{"compound": "Sr2Ba2AsSbBr2", "space_group": "P2/m, monoclinic", "method": "r2SCAN", "remark": "without LO-TO splitting", "highest phonon wavenumber at q = 0 (without LO–TO splitting) [cm-1]": 145}
{"compound": "Cu5Co4", "space_group": "I4/mmm, tetragonal", "system": "cell parameters taken from Co4Pt5", "method": "MACE-MPA-0 (machine-learned potential)", "remark": "without LO-TO splitting", "highest phonon wavenumber at q = 0 (without LO–TO splitting) [cm-1]": 161}
{"compound": "PbSrSSe", "space_group": "R3m, rhombohedral", "method": "r2SCAN", "remark": "without LO-TO splitting", "highest phonon wavenumber at q = 0 (without LO–TO splitting) [cm-1]": 205}
{"compound": "HfRhCuSi2", "space_group": "I-4m2", "method": "rev-vdW-DF2", "remark": "without LO-TO splitting", "highest phonon wavenumber at q = 0 (without LO–TO splitting) [cm-1]": 523}
{"compound": "Ge2Ga2Se5", "space_group": "R3m, rhombohedral", "method": "rVV10", "remark": "without LO-TO splitting", "highest phonon wavenumber at q = 0 (without LO–TO splitting) [cm-1]": 237}
{"compound": "Al3AgY4", "space_group": "I4/mmm, tetragonal", "method": "HSE06", "remark": "without LO-TO splitting", "highest phonon wavenumber at q = 0 (without LO–TO splitting) [cm-1]": 269}
{"compound": "FeLiO3", "space_group": "R-3, rhombohedral", "method": "r2SCAN", "remark": "without LO-TO splitting", "highest phonon wavenumber at q = 0 (without LO–TO splitting) [cm-1]": 665}
{"compound": "A15 IrNb3", "system": "(001) plane strained biaxially by +0.5%", "method": "r2SCAN", "remark": "without LO-TO splitting", "highest phonon wavenumber at q = 0 (without LO–TO splitting) [cm-1]": 301}
{"compound": "Al5NP3As", "space_group": "Imm2, orthorhombic", "method": "r2SCAN", "remark": "without LO-TO splitting", "highest phonon wavenumber at q = 0 (without LO–TO splitting) [cm-1]": 535}
{"compound": "MnP-type VS", "system": "(001) plane strained biaxially by +1%, remaining dimensions unchanged", "method": "PBEsol", "remark": "without LO-TO splitting", "highest phonon wavenumber at q = 0 (without LO–TO splitting) [cm-1]": 400}
{"compound": "TiS3", "space_group": "Cmcm, orthorhombic", "system": "(010) plane strained biaxially by +1.5%", "method": "LDA", "remark": "without LO-TO splitting", "highest phonon wavenumber at q = 0 (without LO–TO splitting) [cm-1]": 547, "experiment": "unstrained TiS3 (monoclinic, P21/m): highest zone-centre phonon 556 cm⁻¹ (300 K, Raman spectroscopy)"}
{"compound": "MoCs2OBr5", "space_group": "I4mm, tetragonal", "method": "HSE06", "remark": "without LO-TO splitting", "highest phonon wavenumber at q = 0 (without LO–TO splitting) [cm-1]": 1021}
{"compound": "Rh2In2Sn", "space_group": "P-3m1", "method": "HSE06", "remark": "without LO-TO splitting", "highest phonon wavenumber at q = 0 (without LO–TO splitting) [cm-1]": 197}
{"compound": "NaKTeBr6", "space_group": "P312, trigonal", "method": "PBEsol", "remark": "without LO-TO splitting", "highest phonon wavenumber at q = 0 (without LO–TO splitting) [cm-1]": 198}
{"compound": "HgCN2", "space_group": "I-42d, tetragonal", "method": "PET-OMat-S (machine-learned potential)", "remark": "without LO-TO splitting", "highest phonon wavenumber at q = 0 (without LO–TO splitting) [cm-1]": 2011}
{"compound": "Fe3Ge", "space_group": "Fm-3m, cubic", "system": "-2.4% strain applied along the [111] axis", "method": "r2SCAN", "remark": "without LO-TO splitting", "highest phonon wavenumber at q = 0 (without LO–TO splitting) [cm-1]": 310}